1. SrAg2Zn2 (I4/mmm): revPBE (remark: doubtful: it relaxed to a cell whose proportions differ from the given one's by over 8%; without LO-TO splitting) ω_max(Γ) 195 cm-1
2. RbAgCuBr4 (I-4m2): PET-OMat-S (machine-learned potential) (remark: without LO-TO splitting) ω_max(Γ) 193 cm-1
3. 2H-AlN, +1.2% biaxial strain in the (0001) plane: r2SCAN (remark: without LO-TO splitting) ω_max(Γ) 730 cm-1; vs measured: AlN (F-43m): highest zone-centre phonon = 646 cm⁻¹ (film, infrared spectroscopic ellipsometry)
4. LiInOTe (Pmm2), -2.25% biaxial strain in the (001) plane, other dimensions held: PBE (remark: without LO-TO splitting) ω_max(Γ) 419 cm-1